When epsilon-indium monoselenide (under 4 GPa) is calculated with HSE06+D3(BJ), the theoretical energy gap is 1.31 eV. Experiment gives InSe (P-6m2) at ambient pressure a band gap of 1.31 eV (4 K, near-band-edge photoluminescence peak).

We ran HSE on potassium phosphide (K3P) [P63/mmc] (+3.6% biaxial strain in (0001), no Poisson relaxation) and found that its theoretical energy gap is 0.69 eV.

When O3PdSr [C2/m] (using the BaPdO3 cell parameters) is calculated with HSE, the theoretical energy gap is 3.05 eV.

We ran HSE on Ca2Cu2In [Immm] and found that its theoretical energy gap is 0.00 eV.

When MgCd2Be2Te5 [I-4m2] is calculated with r²SCAN0, the theoretical energy gap is 3.40 eV.

When Pd2W [I4/mmm] is calculated with HSEsol, the theoretical energy gap is 0.00 eV.

We ran r²SCAN on As3Ga4InSb2 [R3m] and found that its theoretical energy gap is 0.00 eV.

We ran HISS on Ba3O4Pt [I4/mmm] and found that its theoretical energy gap is 3.51 eV.